First-principles data

1. NaNbN2 [P63/mmc]: a learned potential, on a structure that the potential relaxed and DFT didn't V_MLIP (MLIP-relaxed geometry, not DFT-relaxed) 11.83 Å3/atom, MLIP formation energy (MLIP-relaxed structure, no DFT relaxation) -0.822 eV/atom, energy relative to competing phases from a machine-learning potential, on a geometry optimized with the potential but not with DFT 11 meV atom⁻¹
2. NdMn₆GaGe₅ [Cmcm]: a learned potential, on a structure that the potential relaxed and DFT didn't V_MLIP (MLIP-relaxed geometry, not DFT-relaxed) 14.83 Å3/atom, MLIP formation energy (MLIP-relaxed structure, no DFT relaxation) -0.309 eV/atom, energy relative to competing phases from a machine-learning potential, on a geometry optimized with the potential but not with DFT 0.0 meV atom⁻¹
3. Y₂Tl [I4/mcm]: a learned potential, on a structure that the potential relaxed and DFT didn't V_MLIP (MLIP-relaxed geometry, not DFT-relaxed) 29.49 Å3/atom, MLIP formation energy (MLIP-relaxed structure, no DFT relaxation) -0.347 eV/atom, energy relative to competing phases from a machine-learning potential, on a geometry optimized with the potential but not with DFT 100 meV atom⁻¹
4. Na₃Co₄Ge₄ [I-43m]: a learned potential, on a structure that the potential relaxed and DFT didn't V_MLIP (MLIP-relaxed geometry, not DFT-relaxed) 16.88 Å3/atom, MLIP formation energy (MLIP-relaxed structure, no DFT relaxation) -0.131 eV/atom, energy relative to competing phases from a machine-learning potential, on a geometry optimized with the potential but not with DFT 35 meV atom⁻¹
5. Cs₃W₂O₃F₉ [Cm]: a learned potential, on a structure that the potential relaxed and DFT didn't V_MLIP (MLIP-relaxed geometry, not DFT-relaxed) 20.56 Å3/atom, MLIP formation energy (MLIP-relaxed structure, no DFT relaxation) -2.795 eV/atom, energy relative to competing phases from a machine-learning potential, on a geometry optimized with the potential but not with DFT -4 meV atom⁻¹
6. Sc₃P₄ [P4/nmm]: a learned potential, on a structure that the potential relaxed and DFT didn't V_MLIP (MLIP-relaxed geometry, not DFT-relaxed) 17.64 Å3/atom, MLIP formation energy (MLIP-relaxed structure, no DFT relaxation) -1.228 eV/atom, energy relative to competing phases from a machine-learning potential, on a geometry optimized with the potential but not with DFT 173 meV atom⁻¹
7. NaLaTiReO₆ [P2₁]: a learned potential, on a structure that the potential relaxed and DFT didn't V_MLIP (MLIP-relaxed geometry, not DFT-relaxed) 11.82 Å3/atom, MLIP formation energy (MLIP-relaxed structure, no DFT relaxation) -2.740 eV/atom, energy relative to competing phases from a machine-learning potential, on a geometry optimized with the potential but not with DFT 41 meV atom⁻¹
8. VOF₃ [I4mm]: a learned potential, on a structure that the potential relaxed and DFT didn't V_MLIP (MLIP-relaxed geometry, not DFT-relaxed) 11.45 Å3/atom, MLIP formation energy (MLIP-relaxed structure, no DFT relaxation) -2.486 eV/atom, energy relative to competing phases from a machine-learning potential, on a geometry optimized with the potential but not with DFT 183 meV atom⁻¹ [measured: VOF3 (P21/c): volume 13.02 Å³/atom (183 K, diffraction)]